DFT (PBEsol) gives a (010) slab of TiNbO₄ (space group Cmmm) (13.5 Å film) a DOS near E_F (about ±0.2 eV) of 0.570 states/eV per atom.
hybrid DFT (HSE06) gives the point defect Cl_O in MgO (space group Fm3̄m) (1 in 16) (remark: doubtful: the moment doesn't fit the electron count, so bands are partly filled on this k-mesh) a theoretical width of the largest electronic gap close to E_F of 5.395 eV, a theoretical energy of the lowest unoccupied state relative to the highest occupied state of 0.000 eV, a cell spin magnetic moment of 0.750 μB and a highest spin moment of any atom of 0.015 μB. As measured, undoped MgO (Fm-3m) has a band gap of 7.8 eV.
HSE06@PBE predicts that γ-TeO₂ (space group P2₁2₁2₁) has a theoretical E_g of 4.1 eV. Experiment gives TeO2 (amorphous) an optical gap of 3.37 eV.
rev-vdW-DF2 gives Zr₄CN₃ (space group Pm3̄m) a theoretical E_g of 0.0 eV.
DFT (PBE) gives a (110) slab of TiVSi₄ (space group F222) (6.1 Å film) a mean distance to the closest neighbouring atom of 2.443 Å, a film thickness measured between the outermost atomic centers of 5.379 Å and a min. internuclear distance of 2.381 Å.
GFN1-xTB (tight binding) predicts that Ge (space group Ia3̄) has a theoretical E_g of 0.0 eV.
AM05 gives a (010) slab of Pt₂GeSi (space group Pmc2₁) (18.1 Å film) a DOS near E_F (about ±0.2 eV) of 0.396 states/eV per atom.
DFT (PBE) predicts that CuCo₄AlSe₈ (space group F4̄3m) has a formation enthalpy of -0.4 eV per atom.
rev-vdW-DF2 predicts that the point defect Br_Te (next to 3 Zr) in ZrTaTe₄ (space group P3̄m1) (25% Br) has a DOS near E_F (about ±0.4 eV) of 0.541 states/eV per atom.
PBE0@PBE gives a free-standing 2D crystal of In₂SeS (space group R3m) (1 layer) (remark: doubtful) an IP of 7.2 eV.
DFT (PBEsol) gives WP₂ (space group C2/m) a min. internuclear distance of 2.191 Å.
HSE06@PBE predicts that a (110) slab of zincblende GaAs (22.4 Å film) has a theoretical direct band gap of 1.120 eV. In experiments on bulk GaAs (F-43m), the band gap is 1.42 eV (298 K, direct).